First-principles data

## Cu2FeO3 (space group Pc)
PBE+U results
average volume per atom: 10.9 A^3/atom

## InGaSeTe (space group C2)
HSE06@PBE results
calculated smallest direct gap: 0.920 eV

## ottemannite tin sesquisulfide (space group Pnma), biaxial ε_∥ = +2%, (010) plane
DFT-LDA results
average volume per atom: 22.8 A^3/atom
experimental value: unstrained Sn2S3 (Pnma): volume 23.28 Å³/atom (diffraction)

## ordered Si0.5Sn0.5 (space group P3m1), biaxial ε_∥ = -1.5%, (0001) plane
HSE06 hybrid DFT results
calculated E_gap: 0.78 eV

## 2H-silicon carbide (space group P6_3mc), under uniaxial strain of -0.5% in the [0001] direction
Tersoff (force field) results
remark: without LO-TO splitting
highest Γ-point phonon frequency: 1001 cm⁻¹
experimental value: unstrained SiC (3-layer polytype, F-43m): highest zone-centre phonon 795 cm⁻¹ (Raman)

## Mg2SnSiO6 (space group R3), under uniaxial strain of -1.5% in the [0001] direction
DFT (PBEsol) results
strain energy per atom: 1.808 meV atom⁻¹
uniaxial tensile stress (negative in compression): -3.548 GPa

## lead monoxide (space group Cmce)
rev-vdW-DF2 results
average volume per atom: 19.1 A^3/atom
experimental value: PbO (P4/nmm): volume 19.88 Å³/atom (300 K, diffraction)

## KCuMoN2 (space group P-4m2), [100] axis strained by -1.5%, remaining dimensions unchanged
DFT (PBE) results
DOS near E_F (about ±0.2 eV): 0.561 states/eV per atom
strain energy per atom: 2.628 meV atom⁻¹
uniaxial tensile stress (negative in compression): -2.640 GPa

## Y3Sc2InN6 (space group Cm), biaxial ε_∥ = +1%, (001) plane
SevenNet-l3i5 (machine-learned potential) results
average volume per atom: 13.7 A^3/atom

## Ga5P4As (space group R3m)
GFN1-xTB (tight binding) results
modulus of rigidity (Hill average): 37.03 GPa
Hill-averaged Young's modulus: 93.68 GPa
elastic stiffness constant C11: 121.6 GPa
elastic stiffness constant C12: 43.19 GPa
elastic stiffness constant C13: 34.51 GPa
elastic stiffness constant C33: 130.4 GPa

## NbCoSn half-Heusler
DFT (PBE) results
average volume per atom: 17.7 A^3/atom
experimental value: volume 17.53 Å³/atom (diffraction)

## InBAsSb (space group Pmm2)
MACE-MPA-0 (machine-learned potential) results
remark: doubtful: the cell is unstable against strain in DFT
modulus of rigidity (Hill average): 12.52 GPa
Hill-averaged Young's modulus: 34.95 GPa

## NiZrO3 (space group R-3)
rigid-ion Morse (force field) results
modulus of rigidity (Hill average): 64.77 GPa
Hill-averaged Young's modulus: 171.4 GPa
ν_VRH: 0.323
longitudinal sound velocity v_l (polycrystalline): 6.659 km/s
isotropic aggregate V_S: 3.403 km/s
Debye temperature derived from elastic moduli: 499.2 K

## orthorhombic germanium monosulfide (space group Pnma), biaxial ε_∥ = +3.6%, (100) plane
DFT-LDA results
lowest ω_opt(Γ) (< 0 if imaginary): 54.26 cm⁻¹

## alpha-aluminium oxide (space group R-3c), biaxial ε_∥ = -3.6%, (0001) plane
DFT (PBE) results
perpendicular strain ε_⊥ along the (0001) normal: 1.772 %

## ringwoodite (magnesium orthosilicate), under +3.6% shear between [001] and [110]
r2SCAN+D4 results
lowest ω_opt(Γ) (< 0 if imaginary): 207.9 cm⁻¹

## SrSbP (space group P4/nmm)
PBE+D3 results
remark: doubtful: the k-mesh, or the interpolation on it, may be too coarse
DOS near E_F (about ±0.2 eV): 0.096 states/eV per atom

## Cd3Se2Te (space group P3m1), biaxial ε_∥ = +2%, (0001) plane
GLLB-SC results
calculated E_gap: 0.75 eV

## Te2Se7 (space group P1), 2 GPa
PBE+D3 results
remark: doubtful: the gap is so narrow that the bands may be crossed or inverted
calculated smallest direct gap: 0.087 eV

## PbSrHf2O6 (space group Fm-3m)
DFT-LDA results
lowest ω_opt(Γ) (< 0 if imaginary): -182.1 cm⁻¹
relative permittivity ε_r (electronic contribution, averaged over directions): 5.575
long-wavelength refractive index n_∞ averaged over polarisation directions: 2.361
birefringence (n_e − n_o): 0.000

## La2NiO4 (space group Fmmm), under +4.5% shear between [110] and [001]
r2SCAN meta-GGA results
net magnetization: 0.00 Bohr magnetons per atom

## ZrIr (space group Pm-3m)
r2SCAN meta-GGA results
remark: doubtful
DOS near E_F (about ±0.2 eV): 0.983 states/eV per atom
avg. Fermi velocity v_F: 5.254 10⁵ m/s

## zinc silicon nitride (space group P3m1), biaxial ε_∥ = +1.5%, (0001) plane
MACE-MPA-0 (machine-learned potential) results
strain energy per atom: 5.382 meV atom⁻¹
average of the two in-plane principal stresses (tension taken as positive): 5.162 GPa

## wurtzite GaN (space group P63mc), +3% biaxial strain in the (0001) plane
DFT (PBE) results
conduction-band effective mass: 0.13 m0
experimental value: unstrained GaN (P63mc): electron mass 0.2 m_e